Formula	Space group	System	Theory	Remark	Result	measured
AgSTl	P-6m2	-	HSE06 hybrid DFT	-	calculated Eg^dir 0.827 eV	-
Ru5Ni	P-6m2	at 5 GPa	HSEsol	-	calculated bandgap 0.0 eV	-
CaCsP	P4/nmm	-	optB88-vdW	-	single-crystal elastic constant C13 17.71 GPa; single-crystal elastic constant C33 40.25 GPa; single-crystal elastic constant C44 8.69 GPa; Poisson's ratio (Hill) 0.281; longitudinal wave speed cL in a polycrystal 3.680 km s⁻¹; S-wave velocity of the polycrystalline material 2.030 km s⁻¹	-
AgGeInS2Te2	C2	-	r2SCAN meta-GGA	doubtful	me* 0.52 m0	-
Ir3Si	I4/mcm	-	rSCAN	-	D(E) averaged from about 0.4 eV below to about 0.4 eV above EF 0.555 states/eV per atom	-
Cu2TiAs2	P-3m1	on the lattice of Cu2HfAs2	r2SCAN+D3(BJ)+SOC	-	D(E) averaged from about 0.2 eV below to about 0.2 eV above EF 0.261 states/eV per atom	-
In3GaAl2N6	P3m1	-	HSE06 hybrid DFT	-	lattice parameter a 3.325 angstrom; length of lattice vector c 16.34 angstrom; mass per unit volume 5.862 g/cm^3; average nearest-neighbour interatomic distance 1.974 angstrom; shortest In–neighbor distance in the first coordination shell 2.087 angstrom; longest In bond length in the first coordination shell 2.178 angstrom	-
BiISe	C2/m	-	r2SCAN+D3(BJ)	-	atomic volume 34 Å³ per atom	BiISe (Pnma): volume 32.34 Å³/atom (293 K, diffraction)